First-principles data

## nickel monosilicide(010) in Pmmn, 8.2 Å film
LDA (VWN) results
remark: doubtful: it includes the strain energy of another functional's geometry
surface formation energy: 2.0 J/m2

## Ga2Al3P3As2(010) in Cm, 7.8 Å film
PET-OMAD-S (machine-learned potential) results
surface formation energy: 0.9 J/m2

## AlTaO4 in Pbcn, (010) surface, 11.3 Å film
DFT-PBEsol results
CBM depth below vacuum: 3.8 eV

## InBP2 in P3m1
DFT-PBEsol results
DOS near EF (about ±0.4 eV): 0.151 states/eV per atom

## dicalcium nitride in R-3m
DFT (LDA) results
remark: doubtful: it includes the strain energy of another functional's geometry
formation enthalpy: -1.0 eV/atom

## Hf2SiGeO8 in Cm
MACE-MPA-0+D3(BJ) (machine-learned potential) results
formation enthalpy: -2.8 eV/atom

## BaSrF2Cl2 in Imma
r²SCAN+rVV10 results
remark: doubtful: it includes the strain energy of another functional's geometry
formation enthalpy: -3.7 eV/atom

## In2GaAlN4 in Cm, neutral Al-on-In antisite (site 1 of 2), 32-atom cell
DFT-PBE results
average outward displacement of the defect's nearest neighbors: -0.190 Å
largest host-atom relaxation distance: 0.209 Å

## HfSeS in Cm, atomically thin sheet, 2 layers
HSE06@PBE results
CBM depth below vacuum: 4.7 eV

## MoTe2 in P21/m, sheet, 1 layer
DFT-PBE results
DOS near EF (about ±0.2 eV): 0.261 states/eV per atom

## Be6TeS5 in Cm
PET-MAD-S 1.6 (machine-learned potential) results
G_Hill: 61.17 GPa
modulus of elasticity (Hill average): 149.8 GPa
highest Gamma-point phonon wavenumber of the calculated cell: 613.9 cm⁻¹
ΔE_mix vs. F-43m BeS and F-43m BeTe: 52.62 meV per atom
ν (Hill average): 0.225
polycrystalline longitudinal sound velocity: 7.529 km/s

## Pb3SnTi2O9 in P1, neutral vacant Pb site (3-fold site), 45-atom cell, from the pure elements
DFT (LDA) results
remark: doubtful: it relaxed to a cell whose proportions differ from the given one's by over 8%
energy of formation: 4.4 eV

## 1T-tantalum disulfide, atomically thin sheet, 4 layers
optB88-vdW results
calculated energy band gap: 0.0 eV

## In3GaP4 in P3m1, neutral vacant P site (site 3 of 8), 48-atom cell, from the pure elements
DFT-r2SCAN results
energy of formation: 3.6 eV

## zirconium germanate(100) in C2/m, 16.9 Å film
DFT-r2SCAN results
ionization energy: 7.0 eV

## MgHgS2 in P-4m2, neutral Mg interstitial, 32-atom cell, from the pure elements
DFT-r2SCAN results
energy of formation: 0.3 eV

## Hf2ZrS4Te2 in C2/m, atomically thin sheet, 1 layer
r²SCAN+D3(BJ) results
cleaving energy: 0.3 J/m2

## TiRuO4 in Cmmm, (010) surface, 13.3 Å film
DFT-r2SCAN results
magnetic moment per atom: 0.3 μB/atom

## magnesium telluride in P6_422, neutral vacant Mg site, 24-atom cell
DFT-PBE results
remark: doubtful
total magnetic moment per cell: 0.003 μB

## HgZnSeTe(11-20) in R3m, 6.5 Å film
HSEsol results
ionization energy: 5.9 eV

## ThPd2Si2, (100) thin film, about 10 Å thick, with Fe for the outermost Pd
DFT-r2SCAN results
workfunction: 4.3 eV

## akimotoite (MgSiO3) in R-3
DFT-r2SCAN results
average volume per atom: 9 Å^3/atom
experiment: volume = 8.75 Å³/atom (diffraction)

## Si5C3 in P-43m
DFT (LDA) results
bulk modulus B0: 170 GPa

## Heusler TiCo2Mn(110), 8.3 Å film
DFT-PBE results
remark: doubtful
DOS near EF (about ±0.2 eV): 0.768 states/eV per atom
spin polarization near EF: -12.17 %
maximum atom-resolved spin moment: 3.373 μB

## Ge2Hf3SiN8 in Pm
DFT-HSE06 results
calculated energy band gap: 3.2 eV

## Ge2Si in P2_1/m, As on the Si site, 1 in 8
DFT-PBE results
calculated E_gap (HOMO-LUMO): 0.000 eV

## Sn2SiGe3 in P3m1, In on the Sn site (next to 4 Ge), 1 in 8
DFT-PBE results
unit-cell parameter a: 4.232 Å
lattice constant c: 10.50 Å
avg. dopant–NN distance (4 neighbors): 2.623 Å
relative change in mean atomic volume: -0.215 %

## rhombohedral cadmium metastannate(11-20), 11.0 Å film
DFT-PBEsol results
calculated energy band gap: 1.1 eV
experiment: bulk CdSnO3 (ilmenite, R-3): band gap = 3.07 eV

## Hg2Zn3S5, (11-20) film, about 8 Å thick (on the ordered crystal's own axes), with Te for the outermost S
r²SCAN+rVV10 results
ionization energy: 5.8 eV

## Na2SnWO6 in R-3, Mo on the W site, 1 in 4
DFT-PBE results
calculated widest band gap in the vicinity of the Fermi level: 2.541 eV
calculated E_gap (HOMO-LUMO): 2.541 eV

## VSnSe4 in P2/m, atomically thin sheet, 1 layer
PBE+D3(BJ) results
cleaving energy: 0.5 J/m2

## hafnon (hafnium silicate), (110)-oriented surface, 4.7 Å film
DFT-PBEsol results
ionization energy: 7.9 eV